With r2SCAN, we obtain for Nb3Si [I-4] a volume of 17.0 Å³/atom. Experimentally, Nb3Si (Pm-3m) has a volume of 18.79 Å³/atom (diffraction).
Calculations on Fe6CAs2 [P-31m] (at 10 GPa) with PBEsol yield a volume of 11.2 Å³/atom.
With PET-OMat-S (machine-learned potential), we obtain for BeNi2Si [P4/mmm] a volume of 10.0 Å³/atom.
Calculations on Ga4SnSb2Te [Fmm2] (+0.8% biaxial strain in the (001) plane) with PBEsol yield a volume of 29.3 Å³/atom.
With PET-OMat-S (machine-learned potential), we obtain for LaPd4Al3 [C2/m] (+1% biaxial strain in the (0001) plane) a volume of 18.2 Å³/atom.
Calculations on NiCo2 [Fd-3m] with BEEF-vdW yield a volume of 11.7 Å³/atom.
With r²SCAN-L, we obtain for dihafnium nitride [P4_2/mnm] a volume of 15.3 Å³/atom.
With r2SCAN, we obtain for Hf3Ta3Si4 [Amm2] (+2% uniaxial strain along [100]) a volume of 16.8 Å³/atom.
With PBEsol, we obtain for Zr4RuN4 [I4/m] a volume of 12.5 Å³/atom.
Calculations on triiron boride [Pnma] (+1% biaxial strain in the (010) plane) with r2SCAN (remark: doubtful) yield a volume of 10.1 Å³/atom.
With PBEsol, we obtain for SrMg2Hg2 [I4/mmm] (+2.4% biaxial strain in the (100) plane) a volume of 25.6 Å³/atom.
With r2SCAN, we obtain for Pd4Ni [I4/mmm] a volume of 14.2 Å³/atom.
With rVV10, we obtain for SnIrSSe3 [Pm] a volume of 22.7 Å³/atom.
Calculations on Cs2K2CdAsP [R-3m] (R-3m order with 100% unlike pairs) with HSE06 yield a volume of 42.8 Å³/atom.
Calculations on SrSb4O6Br2 [I4/mmm] (+1.5% biaxial strain in the (001) plane) with vdW-DF3-opt1 yield a volume of 17.9 Å³/atom.
Calculations on SrPdCu4 [P-6m2] with r2SCAN yield a volume of 16.3 Å³/atom.
With PBEsol, we obtain for graţianite (MnBi2S4) (spins ferromagnetic) a volume of 22.5 Å³/atom.
With PET-OMat-S (machine-learned potential), we obtain for ZrCo2Ge3 [I4/mmm] a volume of 15.6 Å³/atom.
Calculations on BeZn3Se2Te2 [Pmm2] with PBEsol yield a volume of 23.6 Å³/atom.
With r2SCAN, we obtain for W4Ru2CoCu [Amm2] (-1% uniaxial strain along [001]) a volume of 14.1 Å³/atom.
Calculations on Na3SeO4F [I4/mcm] with r2SCAN yield a volume of 12.7 Å³/atom.
Calculations on silver zinc tin sulfide [I-42m] (at 6 GPa) with r2SCAN yield a volume of 21.1 Å³/atom.
With PBEsol, we obtain for K2MgGeS4 [I-42m] a volume of 23.2 Å³/atom.
With r2SCAN, we obtain for MgMn4S4Te [I-4m2] a volume of 24.2 Å³/atom.